Computed values

[PET-MAD-S 1.6 (machine-learned potential)] S4 Sn3 Te4 Ti1 (C2): shear modulus (Hill average) = 13.73 GPa, Young's modulus (Hill average) = 36.59 GPa, Poisson's ratio (Hill average) = 0.332, longitudinal speed of sound in a polycrystal = 3.236 km/s, transverse speed of sound in a polycrystal = 1.623 km/s, elastic Debye temperature = 179.2 K
[BLYP] Ni2 W1 (Cmcm), (001) in-plane biaxial strain of +2%: density of states within about 0.2 eV of the Fermi level = 0.736 states/eV per atom
[PET-MAD-S 1.6 (machine-learned potential)] Cd5 Mg2 Te7 (R3m) (remark: without LO-TO splitting): highest zone-center phonon frequency = 276 cm⁻¹
[DD-RSH-CAM] Ba3CaS4 (Pm-3m): calculated band gap = 3.81 eV
[PET-MAD-S 1.6 (machine-learned potential)] Hf1 P1 Ti1 (P-62m), under uniaxial strain of +0.5% in the [11-20] direction: volume = 16.1 Å³ per atom
[PET-MAD-S 1.6 (machine-learned potential)] CuGaCl4 (I-4): lowest optical phonon at the zone centre (negative if imaginary) = 64.00 cm⁻¹
[HSE06 hybrid DFT] La2 Mg2 O1 Sb2 (I4/mmm): formation energy = -1.50 eV per atom
[r2SCAN+D3(BJ)] C4H3N3 (Pc), under uniaxial strain of +4.5% in the [001] direction: calculated band gap = 4.53 eV
[DFT (PBEsol)] Hf6 Rh1 Sn2 (P-62m): volume = 20.5 Å³ per atom
[DFT (PBEsol)] Cu8 Ga1 (I4/mmm): density of states within about 0.2 eV of the Fermi level = 0.328 states/eV per atom, shear modulus (Hill average) = 52.80 GPa, Young's modulus (Hill average) = 142.8 GPa, elastic constant C11 = 257.6 GPa, elastic constant C12 = 84.42 GPa, elastic constant C13 = 142.4 GPa
[SCAN+rVV10] Co1 Mg2 Zn3 (R-3m), [11-20]–[1-100] shear strain: +3.6%: calculated band gap = 0.00 eV
[MACE-MPA-0 (machine-learned potential)] BaNi3 (R-3m), -3% biaxial strain in the (0001) plane: energy relative to the unstrained cell = 25.92 meV/atom, mean in-plane stress, positive in tension = -7.194 GPa
[r2SCAN meta-GGA] Ge1 Hg8 (I4/mmm): density of states within about 0.2 eV of the Fermi level = 0.397 states/eV per atom
[N12] S6 Sn1 Ta1 Ti1 (P3m1), under uniaxial strain of +1% in the [11-20] direction: calculated band gap = 0.00 eV
[HSE06 hybrid DFT] SrSi2-type barium silicide, (001) in-plane biaxial strain of +2.4%, no out-of-plane cell relaxation: calculated smallest direct gap = 0.388 eV, energy relative to the unstrained cell = 11.28 meV/atom, mean in-plane stress, positive in tension = 2.889 GPa [measured: BaSi2 (Pnma): smallest direct gap 1.39 eV (film, 500 nm, 295 K, direct absorption edge from photocurrent spectrum)]
[PET-MAD-S 1.6 (machine-learned potential)] Ga6P2AsSb3 (P3m1), -1% biaxial strain in the (0001) plane: energy relative to the unstrained cell = 2.082 meV/atom, mean in-plane stress, positive in tension = -1.357 GPa
[DFT (PBEsol)] Mg1 Te3 Zn2 (Cc): volume = 29.7 Å³ per atom
[HSE06 hybrid DFT] ordered MgSb0.5As1.5 (Cmc2_1): volume = 27.5 Å³ per atom
[PET-OMat-S (machine-learned potential)] ordered In4.5Al1.5O (P-3m1): volume = 22.9 Å³ per atom
[DFT (PBEsol)] Al1 In5 P3 Sb3 (Amm2): volume = 23.5 Å³ per atom
[DFT (PBEsol)] SrHfS3 (strontium hafnium sulfide) (R-3): volume = 24.5 Å³ per atom
[MACE-MPA-0 (machine-learned potential)] Re3 V4 (R-3m): lowest optical phonon at the zone centre (negative if imaginary) = 134.1 cm⁻¹
[DFT (PBEsol)] Al1 Ga2 In3 P6 (Pm): calculated smallest direct gap = 1.106 eV
[r2SCAN meta-GGA] Ge6 V1 Zr2 (C222): density of states within about 0.2 eV of the Fermi level = 0.354 states/eV per atom, shear modulus (Hill average) = 92.68 GPa, Young's modulus (Hill average) = 223.2 GPa, Poisson's ratio (Hill average) = 0.204, longitudinal speed of sound in a polycrystal = 5.844 km/s, transverse speed of sound in a polycrystal = 3.564 km/s
[PET-OMat-S (machine-learned potential)] Co4 Cu1 Mn1 Sn2 (P4/mmm), (001) in-plane biaxial strain of +1.5%: energy relative to the unstrained cell = 1.426 meV/atom, mean in-plane stress, positive in tension = 1.251 GPa
[PBEsol+SOC] Fr2Ni2Br3Cl3 (R-3m): calculated band gap = 0.00 eV
[DFT-LDA] N2 Te1 Zr2 (P-3m1): density of states within about 0.2 eV of the Fermi level = 0.136 states/eV per atom
[HSE06 hybrid DFT] La2 Li1 Mg1 Ru2 Si4 (C222), (001) in-plane biaxial strain of -1.5%: volume = 17.9 Å³ per atom
[DFT-LDA] Al3 Mo1 Ru2 (P4/mmm): density of states within about 0.2 eV of the Fermi level = 0.620 states/eV per atom
[rMS-RPBEl] Al3 Cu2 (I4/mmm): density of states within about 0.2 eV of the Fermi level = 0.346 states/eV per atom
[r2SCAN+rVV10] S1 Sb2 Se2 (R3m): bulk modulus = 37 GPa
[HSE06 hybrid DFT] karrooite (magnesium dititanate) (Cmcm), [010]–[100] shear strain: +1.8%: calculated smallest direct gap = 4.495 eV [measured: unstrained MgTi2O5 (pseudobrookite, Cmcm): band gap 3.4 eV]